Computed values

Formula, Space group, System, Method, Remark, Result, experiment
Al6N3AsP2, P31m, -, PET-OMat-S (machine-learned potential), -, bulk modulus 106 GPa, -
Sn3HfO8, "P2/m, monoclinic", -, DFT (PBE), -, mean electron mass 0.24 m_e, -
ordered Ge0.125Si0.875, "R3m, rhombohedral", "-4.5% biaxial strain in the (0001) plane, other dimensions held", DFT-LDA, -, "mean in-plane stress, positive in tension -12.65 GPa", -
CoNi2Cu3Sn2, "Pm, monoclinic", -3% uniaxial strain along [100], DFT-LDA, -, volume 12.5 Å³/atom, -
cubic lanthanum aluminate, "Pm-3m, cubic", +0.75% biaxial strain in the (001) plane, DFT-LDA, -, density 6.687 g/cm³; mean distance to the nearest neighbour 2.031 Å; shortest distance from La to its first shell of neighbours 2.652 Å; longest distance from La to its first shell of neighbours 2.669 Å; strain normal to the (001) plane -0.528 %, "unstrained LaAlO3 (perovskite, R-3c): density 6.532 g/cm³ (from unit-cell volume)"
La2PtSi6, Amm2, -0.8% biaxial strain in the (001) plane, PET-OMat-S (machine-learned potential), -, volume 20.4 Å³/atom, -
ScH3O3, "P63/m, hexagonal", -, SevenNet-0 (machine-learned potential), -, volume 8.0 Å³/atom, -
breithauptite (nickel antimonide), "P63/mmc, hexagonal", -, TPSS, -, density of states within about 0.2 eV of the Fermi level 0.508 states/eV per atom; mean Fermi velocity 6.765 10⁵ m/s, -
AuIn4, "Ccce, orthorhombic", +1% biaxial strain in the (010) plane, WC, -, computed band gap 0.00 eV, -
SnSeN2S, I-4m2, +1% uniaxial strain along [110], PET-MAD-S 1.6 (machine-learned potential), -, "energy relative to the unstrained cell 0.486 meV/atom; uniaxial stress, positive in tension 1.213 GPa", -
NbW3S4Se4, "Pm, monoclinic", -, LAK, -, density of states within about 0.4 eV of the Fermi level 0.223 states/eV per atom, -
TaTiRu2, "P4/mmm, tetragonal", +3% shear strain between [110] and [001], MACE-MPA-0 (machine-learned potential), -, energy relative to the unstrained cell 2.936 meV/atom; shear stress 2.078 GPa, -
In2AlAsSb2, "P3m1, trigonal", +3% biaxial strain in the (0001) plane, WC, doubtful: the gap is so narrow that the bands may be crossed or inverted, computed band gap 0.04 eV, -
t-hafnium oxide, -, -, r2SCAN meta-GGA, -, volume 10.9 Å³/atom, HfO2 (P21/c): volume 11.53 Å³/atom (diffraction)
ordered WS1.5Se0.5, -, "two-dimensional (2D) nanosheet, -2% biaxial strain in its plane", HSE06 hybrid DFT, -, computed smallest direct gap 2.378 eV, -
CeYLu2O6, "R32, rhombohedral", -, DFT (PBEsol), -, density of states within about 0.2 eV of the Fermi level 0.757 states/eV per atom; spin polarisation near the Fermi level 100 %; largest spin moment on one atom 0.945 μB, -
InB3N4, "C2/m, monoclinic", -, DFT-LDA, -, volume 10.3 Å³/atom, -
In3AlGa2P6, "P31m, trigonal", -, PET-OMat-S (machine-learned potential), -, volume 23.6 Å³/atom, -
Sr2ZrSnO6, P4/mbm, -, r2SCAN meta-GGA, -, mean electron mass 0.38 m_e, -
La2ScRuO6, "P4/mmm, tetragonal", -, r2SCAN meta-GGA, -, density of states within about 0.2 eV of the Fermi level 0.198 states/eV per atom; spin polarisation near the Fermi level -95.13 %; largest spin moment on one atom 0.777 μB, -
boron arsenide, "P63/mmc, hexagonal", +1.5% uniaxial strain along [11-20], DFT-LDA, -, volume 17.9 Å³/atom, unstrained BAs (F-43m): volume 13.63 Å³/atom (diffraction)
CdZnW2O8, P2, +1.6% biaxial strain in the (100) plane, PBE0, -, computed smallest direct gap 5.000 eV, -
MgInAlO4, "R3m, rhombohedral", +2.4% uniaxial strain along [0001], SevenNet-l3i5 (machine-learned potential), -, "energy relative to the unstrained cell 3.738 meV/atom; uniaxial stress, positive in tension 4.366 GPa", -
Ti3Mo, Fm-3m, -, DFT (PBE), -, net moment 0.53 μB/atom, -
PbSn4Se5, "I4/mmm, tetragonal", +1.6% biaxial strain in the (001) plane, LAK, -, volume 31.3 Å³/atom, -
HfNiCd, P-62m, -, DFT (PBE), -, energy of formation -0.19 eV/atom, -
YScCl6, "R3, rhombohedral", -, HSE06 hybrid DFT, -, computed band gap 5.50 eV, -
ordered GaP0.2Sb0.8, "R3m, rhombohedral", -, PET-OMAD-S (machine-learned potential), -, elastic constant C44 24.26 GPa, -
Cs2NaSbCl6 double perovskite, "Fm-3m, cubic", -, GW (G0W0 from PBE), -, computed band gap 4.87 eV, -
YPbPS, "P4/mmm, tetragonal", -3% biaxial strain in the (001) plane, r2SCAN+rVV10, -, "energy relative to the unstrained cell 32.97 meV/atom; mean in-plane stress, positive in tension -7.777 GPa", -
MoW3, Fm-3m, -, DFT (PBEsol), -, volume 15.6 Å³/atom, -
CdSiN2, "P-6m2, hexagonal", -, MACE-MPA-0 (machine-learned potential), -, energy of formation 0.60 eV/atom, -